Li2NiO2 (space group R-3m)
functional: r2SCAN+U+rVV10
remark: the magnetic order is undecided
largest atomic moment: 1.69 μB
magnetisation: 0.11 T
lead of parallel spins over the best other order: -1 meV per magnetic atom

La2Bi (space group I4/mmm)
functional: r2SCAN+rVV10
largest atomic moment: 0.24 μB
magnetisation: 0.11 T
size of the spin polarisation at Fermi level: 15 %
lead of parallel spins over the best other order: 4.3 meV per magnetic atom

CuO2Pd (space group Pmmm)
functional: DFT-r2SCAN
largest atomic moment: 0.51 μB
magnetisation: 0.00 T
size of the spin polarisation at Fermi level: 0.00 %
lead of parallel spins over the best other order: -32 meV per magnetic atom

FeNi15Ga2Sb2 (space group R-3m)
functional: DFT-r2SCAN
largest atomic moment: 3.31 μB
magnetisation: 0.36 T
size of the spin polarisation at Fermi level: 53 %
lead of parallel spins over the best other order: 36 meV per magnetic atom

Ga2Ru4SnZn (space group P4/mmm)
functional: r2SCAN+rVV10
remark: the magnetic order is undecided
largest atomic moment: 0.21 μB
magnetisation: 0.09 T
size of the spin polarisation at Fermi level: 23 %
lead of parallel spins over the best other order: 2 meV per magnetic atom

Co2Cu2NiPt4 (space group P-3m1)
functional: DFT-r2SCAN
largest atomic moment: 2.15 μB
magnetisation: 0.00 T
size of the spin polarisation at Fermi level: 0.00 %
lead of parallel spins over the best other order: -9 meV per magnetic atom

Co18Fe6Na3P14Si (space group Cmm2)
functional: DFT-r2SCAN
largest atomic moment: 2.33 μB
magnetisation: 0.00 T
size of the spin polarisation at Fermi level: 0.00 %
lead of parallel spins over the best other order: -24 meV per magnetic atom

BaCu10MnSb4S13 (space group Fmm2)
functional: DFT-r2SCAN
remark: the magnetic order is undecided
largest atomic moment: 4.06 μB
magnetisation: 0.10 T
lead of parallel spins over the best other order: 0.0 meV per magnetic atom

CoCrO4Sc (space group P4122)
functional: DFT-r2SCAN
largest atomic moment: 2.43 μB
magnetisation: 0.00 T
lead of parallel spins over the best other order: -68 meV per magnetic atom

Al24Ge4O48SnTc (space group C2)
functional: DFT-r2SCAN
remark: the magnetic order is undecided
largest atomic moment: 1.71 μB
magnetisation: 0.04 T
lead of parallel spins over the best other order: 0.0 meV per magnetic atom

Mg7Mo12O32Rb2 (space group R-3m)
functional: DFT-r2SCAN
largest atomic moment: 0.03 μB
magnetisation: 0.01 T
size of the spin polarisation at Fermi level: 14 %

Hf6N8Ti (space group P-1)
functional: DFT-r2SCAN
largest atomic moment: 0.40 μB
magnetisation: 0.00 T
size of the spin polarisation at Fermi level: 0.00 %
lead of parallel spins over the best other order: -12 meV per magnetic atom

Fe2O8Sr3Ti (space group P4/mmm)
functional: r2SCAN+U
largest atomic moment: 3.74 μB
magnetisation: 0.00 T
lead of parallel spins over the best other order: -230 meV per magnetic atom

dititanium trioxide (Ti2O3) (space group Cc)
functional: r2SCAN+U
largest atomic moment: 0.68 μB
magnetisation: 0.00 T
lead of parallel spins over the best other order: -37 meV per magnetic atom

inverse Heusler CoFe2Ge
functional: DFT-r2SCAN
largest atomic moment: 2.84 μB
magnetisation: 1.49 T
size of the spin polarisation at Fermi level: 40 %
lead of parallel spins over the best other order: 99.7 meV per magnetic atom
lab value: saturation moment per atom 1.35 μB (polycrystal, 5 K, SQUID magnetometry at 5 T)

C4CrTa3 (space group R-3m)
functional: DFT-r2SCAN
remark: the magnetic order is undecided
largest atomic moment: 2.18 μB
magnetisation: 0.32 T
size of the spin polarisation at Fermi level: 10 %
lead of parallel spins over the best other order: 4 meV per magnetic atom

Fe2Ni11O14 (space group P-1)
functional: DFT-HSE06
largest atomic moment: 3.96 μB
lead of parallel spins over the best other order: -95 meV per magnetic atom

calcite-type iron(III) borate
functional: r2SCAN+U
largest atomic moment: 4.05 μB
magnetisation: 0.00 T
lead of parallel spins over the best other order: -111 meV per magnetic atom
lab value: ordered moment 4.7 μB (for Fe, at 77 K), saturation magnetisation 0.011 T (calcite type, 300 K, weak ferromagnetic moment)

CrN6Sc2Zr3 (space group P2/m)
functional: DFT-r2SCAN
largest atomic moment: 2.32 μB
magnetisation: 0.00 T
size of the spin polarisation at Fermi level: 0.00 %
lead of parallel spins over the best other order: -5.6 meV per magnetic atom

Ir13O26(O2) (space group P2/m)
functional: DFT-r2SCAN
remark: the magnetic order is undecided
largest atomic moment: 0.19 μB
magnetisation: 0.00 T
size of the spin polarisation at Fermi level: 6 %
lead of parallel spins over the best other order: 0.0 meV per magnetic atom

Co3CuGe4 (space group R3)
functional: DFT-r2SCAN
largest atomic moment: 0.36 μB
magnetisation: 0.11 T
size of the spin polarisation at Fermi level: 9 %
lead of parallel spins over the best other order: 4 meV per magnetic atom

Si2Ti2V (space group P4/mbm)
functional: DFT-r2SCAN
remark: the magnetic order is undecided
largest atomic moment: 0.59 μB
magnetisation: 0.00 T
size of the spin polarisation at Fermi level: 0.00 %
lead of parallel spins over the best other order: -3 meV per magnetic atom

CoMgS2 (space group I-42d)
functional: DFT-r2SCAN
largest atomic moment: 2.30 μB
magnetisation: 0.00 T
lead of parallel spins over the best other order: -87 meV per magnetic atom

LiO3Ru (space group R-3)
functional: DFT-r2SCAN
largest atomic moment: 1.44 μB
magnetisation: 0.00 T
lead of parallel spins over the best other order: -114 meV per magnetic atom

GdO4Ru (space group C2/c)
functional: DFT-r2SCAN
largest atomic moment: 6.85 μB
magnetisation: 0.00 T
lead of parallel spins over the best other order: -25 meV per magnetic atom

Co6Lu5Ni5 (space group Imm2)
functional: DFT-r2SCAN
largest atomic moment: 1.75 μB
magnetisation: 0.41 T
size of the spin polarisation at Fermi level: 39 %
lead of parallel spins over the best other order: 27 meV per magnetic atom

Cs3Pd4Sn2 (space group Fmm2)
functional: r2SCAN+rVV10
remark: the magnetic order is undecided
largest atomic moment: 0.06 μB
magnetisation: 0.02 T
size of the spin polarisation at Fermi level: 5 %

Mn2O12Rb5 (space group P21/m)
functional: DFT-r2SCAN
largest atomic moment: 0.74 μB
magnetisation: 0.00 T
lead of parallel spins over the best other order: -3 meV per magnetic atom

CoFeSi4Tc2Th2 (space group Ibam)
functional: DFT-r2SCAN
largest atomic moment: 1.77 μB
magnetisation: 0.00 T
size of the spin polarisation at Fermi level: 0.00 %

VGaGe (space group Fdd2)
functional: r2SCAN+rVV10
largest atomic moment: 0.93 μB
magnetisation: 0.00 T
size of the spin polarisation at Fermi level: 0.00 %
lead of parallel spins over the best other order: -13 meV per magnetic atom

Na3Pd13Si2 (space group P4/mmm)
functional: DFT-r2SCAN
remark: the magnetic order is undecided
largest atomic moment: 0.25 μB
magnetisation: 0.05 T
size of the spin polarisation at Fermi level: 28 %
lead of parallel spins over the best other order: 0.0 meV per magnetic atom

GdIn17As6Se36 (space group P1)
functional: r2SCAN+rVV10
remark: the magnetic order is undecided
largest atomic moment: 6.98 μB